crystal & symmetry & case & method & remark & result & experimental value \\
\hline
B2 Nb1 Sc1 (100) surface & Pmn2$_{1}$, No. 31 & 6.3-Å-thick slab & PBE & - & surface formation energy 2.5 J m-2 & - \\
cesium silver indium chloride double perovskite & Fm-3m & - & MACE-MPA-0 (machine-learned potential) & - & average volume per atom 31 A^3/atom & volume 28.68 Å³/atom (213 K, diffraction) \\
ordered SnSe$_{1.5}$S$_{0.5}$ & - & Ga$_\text{Sn}$ (next to 6 Se) in a sheet, 1/12 substitution & PBEsol & doubtful & theoretical widest band gap in the vicinity of the Fermi level 0.769 eV & - \\
Zr2Au & I4/mmm & (101) surface, 12.6 Å film & PBEsol & - & surface formation energy 1.9 J m-2 & - \\
ordered SnS$_{1.5}$Se$_{0.5}$ & R$\bar{3}$m, No. 166 & Bi$_\text{Se}$, 1/4 substitution & PBE & doubtful: it includes the strain energy of another functional's geometry & energy of substitution 1.6 eV & - \\
ordered In$_{0.5}$Ga$_{0.5}$S & P$\bar{3}$m1, No. 164 & - & r2SCAN+D3(BJ) & - & a 3.714 angstrom; length of lattice vector c 16.00 angstrom; density ρ 4.322 g/cm3; mean distance to the closest neighbouring atom 2.428 angstrom; mean layer spacing 8.000 angstrom & - \\
PbSiGe2 & P3m1 & (11-20) surface, 8.3 Å film & PBEsol & - & mean distance to the closest neighbouring atom 2.469 angstrom; film thickness (nucleus to nucleus) 7.038 angstrom; minimum atomic pair distance r$_{min}$ 2.352 angstrom & - \\
Sn1 Te1 & R$\bar{3}$m, No. 166 & freestanding sheet, N = 3 layers & rev-vdW-DF2 & - & electron affinity 4.4 eV & Sn1 Te1 (Fm-3m): electron affinity 4.2 eV (8e+20 carriers per cm³, from Al-Al2O3-Sn1 Te1 junction, tunnelling) \\
ordered Ga$_{0.4}$Al$_{0.6}$Sb & Cm, No. 8 & V$_\text{Sb}$ (q = 0) (site 2 of 5), 30-atom host supercell, chemical potentials taken from the elemental phases & LDA & - & formation energy 3.3 eV & - \\
Ge3Si & P3m1 & - & PET-MAD-S 1.6 (machine-learned potential) & - & average volume per atom 22 A^3/atom & - \\
Ge1 Sb2 Se4 & R3m, No. 160 & S$_\text{Se}$ (next to 6 Sb), 1/16 substitution & rev-vdW-DF2 & - & a 4.026 angstrom; length of lattice vector c 38.75 angstrom; mean dopant–neighbour distance over the 6 closest atoms 2.946 angstrom; change in cell volume per atom -0.604 % & - \\
O8 Re2 Ta1 V1 & Cmmm, No. 65 & - & PBE & - & a 6.805 angstrom; b 6.886 angstrom; length of lattice vector c 5.670 angstrom & - \\
Pt2Mo-type VNi$_{2}$ (010) surface & Immm, No. 71 & 8.8-Å-thick slab & optB86b-vdW & - & WF 4.7 eV & - \\
S8 Ta1 W3 & Pmm2, No. 25 & Nb$_\text{W}$ (site 3 of 3), 1/6 substitution & rev-vdW-DF2 & - & D(E) averaged from about 0.4 eV below to about 0.4 eV above E$_{F}$ 0.407 states/eV per atom & - \\
Cd1 Ge2 Mg1 P4 & I$\bar{4}$, No. 82 & - & vdW-DF-cx & - & average volume per atom 23 A^3/atom & - \\
Cl1 Cr2 N1 (11$\bar{2}$0) surface & P3m1, No. 156 & 7.8-Å-thick slab & PBEsol & doubtful & theoretical bandgap energy 0.0 eV & - \\